[GAM] α-AlNaO2: volume = 9.8 Å³ per atom
[r2SCAN+D4] cubic cesium lithium aluminum chloride Cs2LiAlCl6 in Fm-3m, No. 225: volume = 25.3 Å³ per atom
[GGA-PBEsol] cubic magnesium zinc telluride Mg3ZnTe4 in P-43m, No. 215: mean lattice thermal conductivity at 300 K = 8.163 W/(m K), mean lattice thermal conductivity at 300 K with a single isotope of each element = 8.421 W/(m K)
[MS-B86bl] tetragonal niobium nickel aluminum germanide Nb2Ni4Al3Ge3 in I4/mmm, No. 139: density of states within about 0.4 eV of the Fermi level = 0.343 states/eV per atom
[r²SCAN] orthorhombic Ta-Mo-Co compound TaMoCo2 in Pmmm, No. 47: formation energy = 0.10 eV per atom
[r²SCAN] rhombohedral indium lead chloride In2PbCl6 in R3, No. 146 (remark: doubtful: two programs disagree under PBEsol): mean electron effective mass = 1.28 electron masses
[HSE] D019 InTi3 in P63/mmc, No. 194 (remark: doubtful: it includes the strain energy of another functional's geometry): energy relative to the Pm-3m structure = -32.22 meV/atom
[PET-OMat-S (machine-learned potential)] PbCdSn2S4 in C2/m: lowest optical phonon at the zone centre (negative if imaginary) = -42.86 cm⁻¹
[GGA-PBEsol] indium antimonide InSb: mean lattice thermal conductivity at 300 K = 13.98 W/(m K), mean lattice thermal conductivity at 300 K with a single isotope of each element = 14.07 W/(m K) [measured: thermal conductivity 0.16 W/(cm K), or 16 W/(m K) (300 K, lattice part, n-type)]
[r²SCAN] triclinic calcium magnesium aluminum selenide Ca2MgAl2Se6 in P1, No. 1: highest zone-centre vibration of the computed cell = 397.5 cm⁻¹
[PBEsol+D3(BJ)] α-O in C2/m, No. 12: volume = 18.2 Å³ per atom
[r2SCAN+rVV10+SOC] trigonal CaINSr in P-3m1, No. 164: calculated band gap = 2.37 eV
[MACE-MPA-0 (machine-learned potential)] orthorhombic cadmium tin oxide Cd2SnO4 in Pbam, No. 55, -2.4% (100) biaxial strain: volume = 12.8 Å³ per atom [measured: unstrained Cd2SnO4 (Pbam): volume 12.51 Å³/atom (diffraction)]
[PET-OMat-S (machine-learned potential)] rhombohedral Mn4STe3 in R3m, No. 160 (remark: not the ground state): volume = 29.3 Å³ per atom
[HSE] tetragonal Cd-Nb-Ni compound CdNbNi2 in P4/mmm, No. 123, constrained to the CdNbPt2 lattice: density of states within about 0.2 eV of the Fermi level = 0.554 states/eV per atom
[r2SCAN+rVV10] L12 Pd3Ti (remark: doubtful: the average over energy may be far from the value at the Fermi level itself, and can even change the other way): density of states within about 0.2 eV of the Fermi level = 0.482 states/eV per atom
[MACE-MPA-0 (machine-learned potential)] orthorhombic Ti-Pd compound Ti5Pd in Cmmm, No. 65, [100] axis strained uniaxially by +1%: volume = 16.5 Å³ per atom
[GGA-PBEsol] monoclinic Mg6S5Te in Cm, No. 8 (remark: doubtful): hole mass (harmonic mean over directions) = 0.955 m_e
[r²SCAN] rhombohedral NbRb3Se3Te in R3m, No. 160: formation energy = -1.25 eV per atom
[TM] tetragonal Co-Ni-Ag compound CoNiAg4 in P4/mmm, No. 123: calculated band gap = 0.00 eV
[RPA@r2SCAN] tetragonal W-Rh compound WRh in P4/mmm, No. 123: formation energy = -0.14 eV per atom
[PET-MAD-S 1.6 (machine-learned potential)] orthorhombic BGa3In2P6 in Pmm2, No. 25: elastic Debye temperature = 406.2 K
[LAK] tetragonal scandium tantalum oxide ScTaO4 in I41/amd, No. 141 (remark: doubtful: it includes the strain energy of another functional's geometry): formation energy = -3.38 eV per atom
[r²SCAN] NaAlSiO4 in I-4: mean lattice thermal conductivity at 300 K = 6.315 W/(m K), lattice thermal conductivity across the c axis at 300 K = 6.819 W/(m K), lattice thermal conductivity along the c axis at 300 K = 5.305 W/(m K), mean lattice thermal conductivity at 300 K with a single isotope of each element = 6.319 W/(m K) [measured: NaAlSiO4 (nepheline, P63): thermal conductivity 1.75 W/(m K) (295 K), thermal conductivity 1.73 W/(m K) (295 K)]